At the HSE06 hybrid DFT level, the (110) facet of CdZnTe₂ (I4̄2d) (6.7 Å film) shows a calculated Eg^dir of 2.500 eV.
According to r2SCAN meta-GGA, the (100) facet of titanium orthosilicate (C2/m) (13.3 Å film) has a calculated Eg^dir of 2.047 eV.
According to HSE06@PBE, a 2D form of In₄Se₃S (Cm) (1 layer) has a calculated Eg^dir of 2.514 eV.
According to HSE06@PBE, the (110) surface of rock-salt PbSe (Fm-3m) (13.1 Å film) has a calculated Eg^dir of 1.166 eV. In the lab, bulk PbSe (rocksalt, Fm-3m) shows a smallest direct gap of 0.29 eV (300 K).
According to HSE06@PBE, GaBP₂ (P3m1) has a calculated Eg^dir of 1.851 eV.
According to PBE+D3, the (110) facet of cubic aluminum phosphide (3.8 Å film) has a calculated Eg^dir of 2.471 eV. Measurements on bulk AlP (F-43m) find a smallest direct gap of 3.62 eV.
According to HSE06@PBE, a (010) slab of InAl₂P₃ (about 12 Å thick ({110} on the underlying cubic axes)) has a calculated Eg^dir of 2.474 eV.
At the DFT (PBEsol) level, the (100) surface of InCu3O2 (P2) (4.5 Å film) shows a calculated Eg^dir of 0.325 eV.
According to PBE0@PBE, a sheet of 10H-PbI2 (P3m1) (3 layers) has a calculated Eg^dir of 3.700 eV. Experimentally, PbI2 (R-3m) has a band gap of 2.8 eV (film, 2 layers, scanning tunnelling spectroscopy).
At the HSE06@PBE level, a 2D form of indium monotelluride (P6₃/mmc) (1 layer) shows a calculated Eg^dir of 2.275 eV. Experimentally, InTe (P63/mmc) has a band gap of 2.1 eV (film, 1 layer, scanning tunnelling spectroscopy).
At the DFT (PBE) level, the (111) facet of diamond-cubic germanium (Fd3̄m) (16.4 Å film, hydrogen-capped) shows a calculated Eg^dir of 0.311 eV.
According to HSE06 hybrid DFT, BaBiO₂Cl (Cmcm) has a calculated Eg^dir of 4.508 eV. Experimentally, it has a band gap of 3.71 eV (powder, UV-vis diffuse reflectance).
At the HSE06 hybrid DFT level, the (100) facet of GaAl₂As₃ (I4̄m2) (10.1 Å film) shows a calculated Eg^dir of 1.893 eV.
At the HSE06@PBE level, a sheet of PbSnO2 (P4mm) (3 layers) shows a calculated Eg^dir of 0.962 eV.
At the DFT-LDA level, the (100) facet of SnGeO₄ (Pmn2₁) (9.3 Å film) shows a calculated Eg^dir of 0.491 eV.
According to HSEsol, a 2D form of GeSb₂S₂Te₂ (R3m) (1 layer) (remark: doubtful: the step to a band edge, which was taken from another method's bands, may not hold here) has a calculated Eg^dir of 0.418 eV.
At the HSE06 hybrid DFT level, the (100) facet of In₃GaTe₂Se₂ (C2) (12.2 Å film) (remark: doubtful: the cells may differ in a second way, such as a distortion that only some of them made, so their differences needn't come from the stated change) shows a calculated Eg^dir of 1.199 eV.
At the HSE06@PBE level, the (101̄1) facet of GaAlO₃ (R3̄) (16.1 Å film) shows a calculated Eg^dir of 4.604 eV. When GaAlO3 (alloy, R-3c) is measured, the band gap is 6.45 eV (film, XPS energy-loss onset).
According to HSE06@PBE, the (112̄0) facet of CdHgS₂ (P3m1) (8.3 Å film) has a calculated Eg^dir of 2.238 eV.
At the DFT (PBE) level, the (110) facet of cubic boron nitride (9.0 Å film) shows a calculated Eg^dir of 2.711 eV. Measurements on BN (hexagonal (h-BN), P63/mmc) find a smallest direct gap of 6.45 eV (film, doped, 300 K, photocurrent excitation spectroscopy).
According to r2SCAN meta-GGA, wurtzite gallium arsenide has a calculated Eg^dir of 0.922 eV. When GaAs (F-43m) is measured, the band gap is 1.42 eV (300 K, bulk).
At the HSE06@PBE level, the (112̄0) facet of MgCdSSe (P3m1) (8.3 Å film) shows a calculated Eg^dir of 3.217 eV.
At the HSE06@PBE level, a 2D form of InGaSe₂ (R3m) (3 layers) shows a calculated Eg^dir of 1.375 eV.
According to DFT (PBE), SnGe₂SeTe₂ (P3m1) has a calculated Eg^dir of 0.376 eV.
According to MS2, BaCuTeF (P4/nmm) has a calculated Eg^dir of 0.843 eV. As measured, it has a band gap of 2.3 eV.
According to HSE06@PBE, the (001) facet of Ge₂Si (C2/c) (9.7 Å film, hydrogen-capped) has a calculated Eg^dir of 1.586 eV.
At the DFT (PBEsol) level, the (100) facet of CaLaAlO₄ (I4mm) (9.3 Å film) shows a calculated Eg^dir of 2.735 eV.
According to DFT (PBEsol), AlInO3 (P63/mmc) has a calculated Eg^dir of 2.612 eV.
According to DFT-LDA, a 2D form of MoSSe (P3̄m1) (2 layers) has a calculated Eg^dir of 1.655 eV.
According to PBE0@PBE, a 2D form of Ge₂CO₂ (I4̄m2) (3 layers) has a calculated Eg^dir of 3.671 eV.
At the HSEsol level, tetragonal BiOI (P4/nmm) shows a calculated Eg^dir of 2.496 eV. When BiOI (P4/nmm) is measured, the smallest direct gap is 1.94 eV (298 K, optical absorption).
At the HSE06@PBE level, the (110) facet of NaCl-type thallium bromide (4.6 Å film) shows a calculated Eg^dir of 4.264 eV. In experiments on bulk TlBr (Pm-3m), the smallest direct gap is 3.05 eV (optical).